With PBE0@PBE, we obtain for Zr3GeO8 in I-42m a theoretical band gap E_g of 6.82 eV. With GGA-PBE, we obtain for a (001)-oriented surface of Mo6W in C2/m (5.2 Å film) a work function φ of 3.75 eV. Calculations on the (001) surface of α-cristobalite SiO2 in P41212 (12.4 Å film) with DFT-LDA yield a theoretical smallest valence-to-conduction band gap at the same k-point of 3.613 eV. Measurements on bulk SiO2 (P42/mnm) find an optical gap of 8.75 eV (single crystal, 290 K, optical absorption threshold). With r²SCAN+rVV10, we obtain for ZrHf3Se8 in C2/m (remark: doubtful: it includes the strain energy of another functional's geometry) a formation energy from the elements of -1.56 eV atom⁻¹.